Computed values

Q: What does r2SCAN give for the (221) surface plane of Ta1 Tc1 (Pm-3m, cubic)?
A: The E_vac − EF is 4.06 eV.

Q: What does r2SCAN give for the (101) surface plane of Fe3 Pt13 (Amm2, orthorhombic)?
A: The specific surface energy is 1.71 J/m².

Task: estimate the PBEsol result for B2 NiAl (Pm-3m).
Answer: total magnetic moment per atom 0.00 μB/atom

Task: estimate the r2SCAN+rVV10 result for Bi3 S6 Sn1 (Cmc21, orthorhombic).
Answer: total magnetic moment per atom 0.00 μB/atom

Task: estimate the r2SCAN result for the (100) surface plane of sulvanite-type copper tantalum telluride.
Answer: electron affinity (semilocal DFT) 3.17 eV and depth of the valence band maximum below the vacuum level in semilocal DFT 4.54 eV

Q: What does r2SCAN give for V3Sb4 (C2/m)?
A: The B0 is 57 GPa.

Q: What does r2SCAN give for Ba1 In2 P2 (P63/mmc, hexagonal)?
A: The density is 5.06 g cm⁻³, the energy above the lowest-energy combination of other phases is -13 meV atom⁻¹ and the cohesive energy is 3.49 eV per atom.

Task: estimate the r2SCAN+rVV10 result for Ga1 Nb1 Zr1 (P63/mmc, hexagonal).
Answer: mean surface energy of the equilibrium morphology 2.362 J/m², area fraction of the dominant facet family in the Wulff shape 44 %, particle flatness (Wulff model) 1, elongation of the Wulff shape 1.01, particle sphericity from the Wulff construction 0.97 and formation energy at a particle size of 5 nm -0.130 eV per atom

Task: estimate the r2SCAN+rVV10 result for Ag1 Ga1 Se1 Te1 (I212121, orthorhombic).
Answer: E_form -0.40 eV per atom

Task: estimate the r2SCAN+rVV10 result for Ga1 Hf2 N1 Zr1 (Cmcm, orthorhombic).
Answer: volume 16.4 A^3/atom

Task: estimate the HSE06 with spin-orbit coupling where it matters, averaged at 300 K, over all directions result for Ag2 Ga1 In1 Se2 Te2 (C2, monoclinic).
Answer: avg. mh* at the HSE06 level 0.57 m_e

Task: estimate the r2SCAN result for Ag1 Cu1 I2 (I-42d, tetragonal).
Answer: B0 36 GPa

Q: What does r2SCAN+rVV10 give for Pb2TeO5 (C2/c)?
A: The volume is 14.6 A^3/atom.
In experiments on Pb2TeO5 (C2/c), the volume is 14.66 Å³/atom (diffraction).

Q: What does the study of a defect (r2SCAN, against HSE06's band edges, with one trapped carrier's self-interaction removed) give for the point defect Li(i) in gamma-tellurium dioxide?
A: The defect formation energy (DFE) with EF at the center of the band gap, under defect-favoring growth conditions is 0.81 eV and the interstitial formation energy at mid-gap (elemental reference) is -2.15 eV.

Q: What does r2SCAN, against HSE06's band edges give for the point defect Cu(i) in beta-bismuth tantalate?
A: The donor ionization energy is 0.72 eV, the defect acceptor level above the valence band edge is 3.46 eV and the ionisation energy of the defect's deepest level with respect to the closer band edge is 1.97 eV.

Q: What does r2SCAN give for the (11-23) surface of Fe8Al (R-3)?
A: The E_vac − EF is 3.91 eV.

Q: What does r2SCAN give for Cu2 Hf1 In1 (P63/mmc, hexagonal)?
A: The E_form is -0.22 eV per atom.

Q: What does r2SCAN+rVV10 give for Hf3 In1 N1 (Cmcm, orthorhombic)?
A: The shear modulus is 87 GPa and the modulus of elasticity is 220 GPa.

Q: What does r2SCAN for the defects, against the other code's G0W0 band edges give for Al2SiTe (I-42d)?
A: The p-type Fermi-level pinning energy relative to the G₀W₀ valence band maximum is 0.92 eV and the n-type doping limit below the G0W0 CBM is -0.12 eV.

Q: What does HSE06 give for Cd1 O4 Zn3 (I-42m, tetragonal)?
A: The E_form is -1.39 eV per atom.

Q: What does r2SCAN give for the (101) surface of CaCu2Si (Pnma)?
A: The Ead (intact H2O, r2SCAN) is -1.06 eV.

Task: estimate the r2SCAN result for the (20-1) surface plane of Cu2 O7 Sr4 (C2/m, monoclinic).
Answer: specific surface energy 0.68 J/m²

Q: What does the study of doping limits (r2SCAN+rVV10, against HSE06's band edges) give for Ge3 Pb1 S4 (Pm, monoclinic)?
A: The EC − EF at the n-type doping limit is 0.604 eV.

Task: estimate the r2SCAN result for N1 S1 Sc2 (R-3m, rhombohedral).
Answer: volume 14.3 A^3/atom